DFT results

compound, space group, system, theory, volume [Å³ per atom], experimental value
tetragonal Al5RuW2, "P4/mmm, tetragonal", -, PET-MAD-S 1.6 (machine-learned potential), 15, -
tetragonal HfWSi, "I4mm, tetragonal", -, r²SCAN, 17, -
antifluorite Li2S, Fm-3m, -, LDA+SOC, 15, volume 15.62 Å³/atom (diffraction)
body-centered cubic potassium, -, -, PET-OMAD-S (machine-learned potential), 71, "volume 72.23 Å³/atom (78 K, diffraction)"
L12 Cu3Pt, -, -, PBE, 13, -
LiAg7, Fm-3m, -, AM05, 17, -
trigonal AlBaGeH, "P3m1, trigonal", -, PBE, 22, "volume 21.32 Å³/atom (300 K, diffraction)"
δ′-NbN, P63/mmc, +2.4% biaxial strain in the (0001) plane, r²SCAN, 11, unstrained NbN (P63/mmc): volume 10.55 Å³/atom (diffraction)
orthorhombic boron nitride (BN), "Fmm2, orthorhombic", -, GFN1-xTB (tight binding), 9, BN (F-43m): volume 5.91 Å³/atom (diffraction)
shandite-type Sn2Ni3S2, "R-3m, rhombohedral", P = 7.5 GPa, PBEsol, 15, Sn2Ni3S2 (R-3m) at ambient pressure: volume 16.25 Å³/atom (diffraction)
rhombohedral YKS2, "R-3m, rhombohedral", -, revPBE, 27, "volume 25.54 Å³/atom (293 K, diffraction)"
rock-salt rubidium bromide, "Fm-3m, cubic", -, PBE, 43, volume 40.65 Å³/atom (diffraction)
LiZnF3, Pm-3m, -, PBE, 13, -
Nb2C, P-3m1, at 6 GPa, PBEsol, 13, -
trigonal ordered In0.5Al0.5P, "P3m1, trigonal", -, GFN1-xTB (tight binding), 24, -
palladium (Pd), -, -, PBEsol, 15, volume 14.71 Å³/atom (diffraction)
AgCuRu, P3m1, -, PET-OMat-S (machine-learned potential), 14, -
orthorhombic thallium iodide (TlI), "Cmcm, orthorhombic", -, r²SCAN, 40, volume 38.86 Å³/atom (diffraction)
purple plague (AuAl2), "Fm-3m, cubic", -, PET-OMAD-S (machine-learned potential), 18, volume 18.00 Å³/atom (diffraction)
Cs4ClF3, Pm-3m, -, PET-OMAD-S (machine-learned potential), 31, -
Cu3Au-type Ir3Hf, -, -, LDA, 15, volume 15.13 Å³/atom (diffraction)
tetragonal CdTi, "P4/nmm, tetragonal", "biaxial ε∥ = +1%, (001) plane", rev-vdW-DF2, 19, unstrained CdTi (P4/nmm): volume 18.88 Å³/atom (diffraction)
trigonal Al2Ti3HfC2, "P3m1, trigonal", -, r²SCAN, 15, -
tetragonal In4P3Bi, "I-42m, tetragonal", -, LDA, 27, -
half-Heusler ScAuSn, F-43m, -, LDA, 21, volume 22.04 Å³/atom (diffraction)
SrAlSiH, P3m1, -2.25% biaxial strain in the (0001) plane, r²SCAN, 19, -
rosiaite-type calcium metaantimonate, -, -, PBE, 14, "volume 13.27 Å³/atom (294 K, diffraction)"
tetragonal ZrPd2Si2, "I4/mmm, tetragonal", -, r²SCAN+rVV10, 16, -
otavite (cadmium carbonate), "R-3c, rhombohedral", -, r²SCAN, 12, volume 11.39 Å³/atom (diffraction)
rhombohedral MoNbTaC2, "R3m, rhombohedral", -, PBEsol, 12, -
trigonal AlBNP, "P3m1, trigonal", P = 8 GPa, PBEsol, 11, -
beta-brass (ZnCu), "Pm-3m, cubic", -, LDA, 12, volume 12.77 Å³/atom (diffraction)